Simulation summary

r2SCAN+rVV10 gives trigonal LiTiTe₂ in P3̄m1 a cell volume per atom of 23.4 A^3/atom.
HSE06+D3 predicts that tetragonal KSb₄F₁₃ in I4/m has a formation energy per atom of -2.40 eV per atom.
r2SCAN+rVV10, quasi-harmonic to first order gives tetragonal KLiTe in P4/nmm an α_V/3 at 300 K (r2SCAN) of 27.6 ×10⁻⁶ K⁻¹, a Grüneisen γ (300 K, r²SCAN + dispersion correction) of 1.36 and an α_V B_T (300 K, r²SCAN) of 1.78 MPa/K.
r2SCAN gives trigonal ZrNSe in P3̄m1 a formation energy per atom of -1.38 eV per atom.
linear response in PBEsol gives tetragonal MgHfBi in I4/mmm a total EPC strength of 0.18.
r2SCAN+rVV10 gives monoclinic Ag₃I₅ in C2 a cell volume per atom of 35.3 A^3/atom.
PBEsol gives CuAl2-type CuIn₂ in I4/mcm a logarithmically averaged phonon energy ħω_log of 10.2 meV, a clean-limit London penetration depth of 26 nm, a coherence length ξ of the defect-free superconductor of 2384 nm and a product λ⟨ω²⟩ of EPC constant and mean square phonon frequency of 66 meV².
HSE06 predicts that orthorhombic KTaP₂O₆(P₂O₇) in P2₁2₁2₁ has a calculated VBM–CBM gap of 5.47 eV.
r2SCAN+rVV10 gives hexagonal Cs₂Mo₃Sb₃ in P6̄m2 a formation energy per atom of -0.27 eV per atom.
r2SCAN+rVV10 gives tetragonal Cs₃MgI₅ in I4/mcm a theoretical density of 4.19 g/cc, a ΔE vs. competing phases of 2 meV atom⁻¹ and an E_coh of 2.89 eV per atom.
vdW-DF3-opt2 gives tetragonal BaCa₇Br₈F₈ in P4mm a formation energy per atom of -3.14 eV per atom.
r2SCAN+U gives orthorhombic LiMoF₄ in Cmmm (remark: the magnetic order is undecided) a highest magnetic moment on any atom of 1.71 Bohr magnetons, a saturation magnetisation μ_0M_s of 0.49 T and a magnetic energy difference ΔE = E_other − E_FM (lowest-energy other order) of 0.0 meV per magnetic atom.
Boltzmann equation in PET-MAD, on a structure that the potential relaxed and DFT didn't gives K4CdSb2 in R-3m (temperature: 300) a relative coherence contribution to the lattice thermal conductivity at 300 K (BTE, machine-learned potential) of 8 %, a proportion of heat-carrying phonon scattering due to 4-phonon interactions at 300 K (Peierls-Boltzmann equation, machine-learning force field) of 12 % and a phonon mean free path at 50% cumulative lattice thermal conductivity at 300 K (BTE, machine-learning potential) of 16.6 nm.
HSE06 predicts that tetragonal La₂Cu₂O₂SeS in P4mm has an optical dielectric constant of 6.20, a lowest optic-mode frequency ω_opt,min of 61 1/cm and a highest vibrational frequency of 558 1/cm.
Boltzmann equation in PET-MAD, on a structure that the potential relaxed and DFT didn't predicts that hexagonal La₂Zn₃P₄ in P6₃/mmc (temperature: 300) has a relative coherence contribution to the lattice thermal conductivity at 300 K (BTE, machine-learned potential) of 4 %, a proportion of heat-carrying phonon scattering due to 4-phonon interactions at 300 K (Peierls-Boltzmann equation, machine-learning force field) of 17 % and a phonon mean free path at 50% cumulative lattice thermal conductivity at 300 K (BTE, machine-learning potential) of 22.1 nm.
r2SCAN gives CsCl-type TiOs an electrical resistivity of a square nanowire 8 nm wide at 300 K (r2SCAN) of 28.6 μΩ·cm.
r2SCAN predicts that tetragonal Ca₂Mg₂GeSi in P4mm has a cell volume per atom of 23.4 A^3/atom.
r2SCAN predicts that alpha-sodium hexafluoroarsenate(V) has an optical dielectric constant of 1.84, a lowest zone-centre optical mode frequency of 90 1/cm and a top of the phonon spectrum at Γ with the LO–TO correction applied of 732 1/cm.
r2SCAN+rVV10 gives orthorhombic Ca₂CuAlC₂ in Ibam (remark: without LO-TO splitting) a highest phonon wavenumber at q = 0 (without LO–TO splitting) of 524 1/cm.
r2SCAN+rVV10 gives monoclinic In₃Si₂H₂S₃ in P2₁/m (remark: or more) a hole effective mass in the heaviest direction of 50 m0.
rev-vdW-DF2 predicts that LiZnN in F-43m has a formation energy per atom of -0.37 eV per atom. In the lab, it shows a formation enthalpy of -137 kJ/mol (powder, high-temperature oxide melt drop solution calorimetry).
HSE06 predicts that monoclinic TlPaOBr₄ in C2/m has a calculated VBM–CBM gap of 3.32 eV.
r2SCAN+rVV10 gives 1T-platinum(IV) sulfide an electron effective mass m* of 0.35 m0.
r2SCAN predicts that Ca2CdWO6 in P21/c has an electron effective mass m* of 1.17 m0.